Calculated properties

| compound | space group | functional | volume [Å³ per atom] | expt. |
|---|---|---|---|---|
| ZrVCl6 | P-31c | r2SCAN+D3 | 24.5 | - |
| Sr₂ZnTeO₆ | C2/m, monoclinic | r²SCAN | 12.6 | - |
| LiCu | Fd3̄m, cubic | r²SCAN | 12.5 | - |
| wurtzite cadmium(II) selenide | - | r²SCAN | 28.9 | volume 28.05 Å³/atom (diffraction) |
| Zr6CoAs2 | P-62m | r²SCAN | 19.4 | - |
| BaZn₃Al₂ | Cmcm, orthorhombic | r2SCAN+rVV10 | 20.2 | - |
| Mn6Si2B | P-62m | r²SCAN | 11.9 | - |
| BaAl₂Se₄ | Cccm, orthorhombic | r2SCAN+rVV10 | 28.6 | - |
| La₇Rh₅ | C2/m, monoclinic | r²SCAN | 27.7 | - |
| koechlinite (Bi₂MoO₆) | - | r2SCAN+rVV10 | 13.5 | volume 13.59 Å³/atom (diffraction) |
| Cd₂GeS₄ | I4̄2m, tetragonal | r2SCAN+rVV10 | 24.8 | - |
| Zn4TeSe3 | R3m | r2SCAN+rVV10 | 23.8 | - |
| HfRh₃B | Pm3̄m, cubic | r²SCAN | 13.7 | - |
| PrFe4B4 | P42/n | r²SCAN | 11.0 | - |
| Ir2ZrIn | R-3m | r²SCAN | 17.5 | - |
| KTlS₃ | Cmc2₁, orthorhombic | r2SCAN+rVV10 | 26.3 | - |